{"compound": "TiTaMoAl", "space_group": "Cmm2, no. 35", "method": "r2SCAN", "volume per atom [Å3/atom]": 16.4}
{"compound": "BeCN2", "space_group": "I-4m2, no. 119", "method": "PET-OMat-S (machine-learned potential)", "volume per atom [Å3/atom]": 9.6}
{"compound": "orthorhombic CaSnO3", "method": "r2SCAN", "volume per atom [Å3/atom]": 12.4, "measured": "volume 12.42 Å³/atom (diffraction)"}
{"compound": "h-BN", "space_group": "P6_3/mmc, no. 194", "system": "(0001) plane strained biaxially by +2.4%", "method": "LDA", "volume per atom [Å3/atom]": 8.9, "measured": "unstrained BN (P63/mmc): volume 9.04 Å³/atom (diffraction)"}
{"compound": "NiAlGe", "space_group": "F-43m, no. 216", "system": "4 GPa", "method": "LDA", "volume per atom [Å3/atom]": 13.6}
{"compound": "ordered Zr2In0.5Al0.5", "space_group": "P-6m2, no. 187", "method": "SOGGA11", "volume per atom [Å3/atom]": 22.1}
{"compound": "AuF2", "space_group": "Cmce, no. 64", "system": "+2% [001] uniaxial strain", "method": "HSE06+D3(BJ)", "volume per atom [Å3/atom]": 16.2}
{"compound": "cubic antiperovskite Ca3GeO", "space_group": "Pm-3m", "method": "LDA", "volume per atom [Å3/atom]": 19.7, "measured": "volume 21.14 Å³/atom (diffraction)"}
{"compound": "delafossite AgInO2", "system": "(11-20) plane strained biaxially by +1.6%", "method": "PET-OMAD-S (machine-learned potential)", "volume per atom [Å3/atom]": 14.9, "measured": "unstrained AgInO2 (R-3m): volume 14.63 Å³/atom (diffraction)"}
{"compound": "Ca2MgNP", "space_group": "P4/mmm, no. 123", "method": "N12-SX", "volume per atom [Å3/atom]": 18.3}
{"compound": "CsKS", "space_group": "P4/nmm", "method": "PET-OMAD-S+D3(BJ) (machine-learned potential)", "volume per atom [Å3/atom]": 32.3}
{"compound": "Y6BiO12", "space_group": "R-3, no. 148", "system": "(11-20) plane strained biaxially by -1.5%", "method": "PBEsol", "volume per atom [Å3/atom]": 13.5}
{"compound": "Ti6Cd2Cu", "space_group": "Fmmm", "system": "+0.75% uniaxial strain along [010]", "method": "PBEsol", "volume per atom [Å3/atom]": 16.7}
{"compound": "Ba2FeH6", "space_group": "Fm-3m, no. 225", "method": "revTPSS", "volume per atom [Å3/atom]": 13.2}
{"compound": "NiCu", "space_group": "Pm-3m", "method": "SCAN", "volume per atom [Å3/atom]": 10.7}
{"compound": "Ni3Sn", "space_group": "I4/mmm, no. 139", "method": "r²SCAN+rVV10", "volume per atom [Å3/atom]": 12.4, "measured": "Ni3Sn (Fm-3m): volume 13.37 Å³/atom (diffraction)"}
{"compound": "Ga3As2Sb", "space_group": "Cm, no. 8", "method": "HSE12", "volume per atom [Å3/atom]": 24.7}
{"compound": "SnCSi6", "space_group": "Pmm2", "method": "GFN1-xTB (tight binding)", "volume per atom [Å3/atom]": 19.5}
{"compound": "Au4Sn", "space_group": "I-42m, no. 121", "method": "HSE06", "volume per atom [Å3/atom]": 21.7}
{"compound": "AlB2-type ZrB2", "space_group": "P6/mmm, no. 191", "method": "optB86b-vdW", "volume per atom [Å3/atom]": 10.2, "measured": "volume 10.18 Å³/atom (diffraction)"}
{"compound": "K2TiBr4Cl2", "space_group": "I4/mmm, no. 139", "method": "optB88-vdW", "volume per atom [Å3/atom]": 29.0}
{"compound": "Ba3Tl2O5Se", "space_group": "P4/mmm, no. 123", "method": "r2SCAN", "volume per atom [Å3/atom]": 20.2}
{"compound": "Zn2SiGeSb4", "space_group": "I-4", "method": "PET-MAD-S 1.6 (machine-learned potential)", "volume per atom [Å3/atom]": 28.0}
{"compound": "BaB2HfO6", "space_group": "R-3", "method": "r2SCAN", "volume per atom [Å3/atom]": 13.0, "measured": "BaB2HfO6 (R3c): volume 13.00 Å³/atom (295 K, diffraction)"}